First-principles data

LDA run on gamma-TiCu (P4/nmm) finished: near-Fermi-level density of states (DOS, window half-width ≈ 0.2 eV) = 0.579 states/eV per atom, average band velocity magnitude at EF = 4.126 10⁵ m/s
HSE06@PBE run on SnSi₅C₆ (Cm, no. 8), under biaxial strain of -1% in the (001) plane finished: calculated lowest direct band-gap energy E_dir = 2.387 eV
PBE+U run on Li5Zr2Co3O10 (P1) finished: magnetic moment = 0.20 Bohr magnetons per atom
LDA run on TaRuIrCo (Pmmm), +1.6% uniaxial strain along [100] finished: near-Fermi-level density of states (DOS, window half-width ≈ 0.2 eV) = 0.810 states/eV per atom, average band velocity magnitude at EF = 4.180 10⁵ m/s, strain-induced change in total energy = 2.674 meV/atom, stress along the uniaxial loading direction (positive for tension) = 4.172 GPa
PBEsol run on L12 FePt3 (Pm-3m) (remark: not the ground state) finished: near-Fermi-level density of states (DOS, window half-width ≈ 0.2 eV) = 1.155 states/eV per atom, average band velocity magnitude at EF = 3.146 10⁵ m/s, spin polarisation near the Fermi level = -38.38 %, maximum spin magnetic moment on a single atom = 3.197 Bohr magnetons, Drude plasma energy ħω_p averaged over directions = 5.852 eV, direction-averaged resistivity scaling figure of merit (ρ0λ) = 7.501 10⁻¹⁶ Ω m² [experiment: ordered moment 3.3 μB (Cu3Au type, for Fe, atomically ordered, neutron diffraction)]
r2SCAN run on ScTaB₂ (scandium tantalum boride) (Pmn2₁, no. 31) finished: near-Fermi-level density of states (DOS, window half-width ≈ 0.2 eV) = 0.482 states/eV per atom
HSE06 run on ordered Mg₀.₅Zn₀.₅O (P4̄m2, no. 115) finished: calculated lowest direct band-gap energy E_dir = 3.562 eV [experiment: Mg0.5Zn0.5O (alloy, P63mc): band gap 4.5 eV (film)]
PBEsol run on Ti₂Fe₄GeC (R3̄m, no. 166), in the Ti₂Fe₄SnC lattice finished: nearest-neighbor distance averaged over all atoms = 2.301 Å, mean distance d_avg of the 14 nearest atoms from the Ge site = 2.678 Å